How well do first-principles methods describe C8H8Br2F2 (P21/c)?

Volume. Calculations give 10.76 Å³/atom with r2SCAN+rVV10. In the lab it is 11.61 Å³/atom (295 K, diffraction).